Computed values

r²SCAN+D3(BJ)-ATM run on 3C-GaP finished: static dielectric constant κ = 11.3; vs measured: static permittivity = 11.1 (zincblende, 300 K)
PBE run on Ti2N2O (space group Cmc21) finished: static dielectric constant κ = 12.0
PBE run on wurtzite AlN, on the lattice of GaN finished: static dielectric constant κ = 10.0; vs measured: unstrained AlN (wurtzite, P63mc): static permittivity = 9.14 (average)
PBEsol run on SiO2 (space group C2/c), -4.5% uniaxial strain along [010], other dimensions held finished: static dielectric constant κ = 4.1; vs measured: unstrained SiO2 (amorphous, fused silica): static permittivity = 3.78
PBEsol run on GeSi3C4 (space group P3m1), +0.75% biaxial strain in the (0001) plane finished: static dielectric constant κ = 10.8
PBE run on InAlPAs (space group Pmm2) (remark: doubtful) finished: static dielectric constant κ = 13.5
PBEsol run on YSc2InN4 (space group I-4m2), -1% uniaxial strain along [001] (remark: doubtful) finished: static dielectric constant κ = 75.8
PBEsol run on Mg2ZnO3 (space group Immm), +4.5% biaxial strain in the (001) plane, other dimensions held finished: static dielectric constant κ = 22.2
r²SCAN+D3(BJ)-ATM run on WMoS4 (space group P-6m2) finished: static dielectric constant κ = 11.2
PBE run on CsBiF6 (space group R-3) finished: static dielectric constant κ = 5.9
LDA run on SnSiO4 (space group Cmmm), +6.75% shear strain between [001] and [010] finished: static dielectric constant κ = 13.1
PBEsol run on MgZn3O4 (space group P3m1), -2% biaxial strain in the (0001) plane (remark: doubtful) finished: static dielectric constant κ = 8.5
PBEsol run on MgCd2ZnS4 (space group Pm), -1.2% biaxial strain in the (001) plane finished: static dielectric constant κ = 8.5
PBE run on TiO2 (space group Fd-3m), +1.5% biaxial strain in the (001) plane finished: static dielectric constant κ = 7.6; vs measured: unstrained TiO2 (tetragonal): static permittivity = 100 (at 1 MHz)
PBEsol run on t-ZrO2, -0.8% uniaxial strain along [100] finished: static dielectric constant κ = 50.0; vs measured: unstrained ZrO2 (tetragonal, P42/nmc): static permittivity = 26 (ceramic, 298 K, at 100 kHz)
PBEsol run on A-La2O3 finished: static dielectric constant κ = 26.2; vs measured: static permittivity = 30 (hexagonal)
PBE run on cubic BaCl2 (space group Fm-3m), +1.5% uniaxial strain along [001], other dimensions held finished: static dielectric constant κ = 8.7; vs measured: unstrained BaCl2 (Pnma): static permittivity = 9.81 (298 K)
LDA run on HfZrO4 (space group P-4m2) finished: static dielectric constant κ = 46.3; vs measured: Hf0.5Zr0.5O2 (ferroelectric orthorhombic, Pca21): static permittivity = 40 (film, 10 nm, C-V measurement)
r2SCAN run on SnSi3O8 (space group C2/m) finished: static dielectric constant κ = 13.4
PBEsol run on Ga2S2Te (space group I41md) finished: static dielectric constant κ = 9.6
PBE+D3(BJ) run on α-PtO2 (space group P-3m1), +3.6% biaxial strain in the (0001) plane finished: static dielectric constant κ = 12.8
LDA run on chalcopyrite AgAlTe2, +1.5% uniaxial strain along [100] (remark: doubtful) finished: static dielectric constant κ = 10.9
PBE run on In3ScAl2N6 (space group P31m), -1.6% uniaxial strain along [11-20] (remark: doubtful) finished: static dielectric constant κ = 11.8
PBEsol run on K2CaC2O6 (space group R-3m), -3% biaxial strain in the (10-10) plane finished: static dielectric constant κ = 6.7
r2SCAN run on GeC (space group P3m1) finished: static dielectric constant κ = 10.6
PBEsol run on cubic diamond (C), +4.5% uniaxial strain along [001] finished: static dielectric constant κ = 5.9; vs measured: unstrained C (cubic, Fd-3m): static permittivity = 5.7
r2SCAN run on monoclinic Ag3VO4, -0.75% biaxial strain in the (001) plane finished: static dielectric constant κ = 10.5; vs measured: unstrained Ag3VO4 (C2/c): static permittivity = 13 (polycrystal, 92% dense, 298 K, AC impedance spectroscopy)
PBE run on rock-salt SrTe (space group Fm-3m), -2.4% uniaxial strain along [001] finished: static dielectric constant κ = 11.7
PBEsol run on wurtzite GaN (space group P63mc), +0.75% biaxial strain in the (0001) plane finished: static dielectric constant κ = 10.6; vs measured: unstrained GaN (2H, P63mc): static permittivity = 9.9 (300 K)
PBE run on wurtzite MgTe finished: static dielectric constant κ = 8.0; vs measured: static permittivity = 6.1 (β, wurtzite)
PBEsol run on LaYO3 (space group P3m1), +3% biaxial strain in the (0001) plane, other dimensions held finished: static dielectric constant κ = 29.1; vs measured: LaYO3 (Pnma): static permittivity = 29 (film, La2O3 and Y2O3 combined 1:1)
PBE run on MgZnO2 (space group P-4m2), -1.5% biaxial strain in the (001) plane finished: static dielectric constant κ = 7.6